MgO by rVV10 => calculated band gap 4.5 eV [expt.: band gap = 7.7 eV (rock salt)]
Mg4P8SiSn3 [P3m1] by HSE06 => calculated band gap 0.2 eV
BaCaO6Ti2 [P4/mmm] by PBE => calculated band gap 1.8 eV
YNbO4 [P-4m2] by SCAN => calculated band gap 2.2 eV [expt.: YNbO4 (monoclinic fergusonite, C2/c): band gap = 4.55 eV (powder, UV-vis diffuse reflectance)]
ordered Sn0.75Ge0.25O2 [Cmmm] by PBEsol => calculated band gap 0.8 eV
O6SnSr2Zr [P4/mmm], lattice parameters set to Ba2ZrSnO6 values by HSE06@PBE => calculated band gap 5.2 eV
SiC [P63/mmc] by SCAN => calculated band gap 0.0 eV [expt.: SiC (α (mainly 6H), P63mc): band gap = 2.86 eV (298 K)]
YSc2InN4 [P1] by PBE0 => calculated band gap 2.5 eV
Y2GeSiO7 [Cm], -1.5% uniaxial strain along [001], other dimensions held by HSE06@PBE => calculated band gap 6.2 eV
GeSeSnTe [Pmn21] by HSE06@PBE => calculated band gap 0.6 eV
Hg6SSe3Te2 [P3m1], lattice parameters set to Cd6SSe3Te2 values by HSEsol => calculated band gap 0.0 eV
O3SnZn [R32], (0001) in-plane biaxial strain of -3.6%, no out-of-plane cell relaxation by LDA => calculated band gap 1.1 eV [expt.: O3SnZn (phase not stated): band gap = 3.5 eV (1e+20 carriers per cm³)]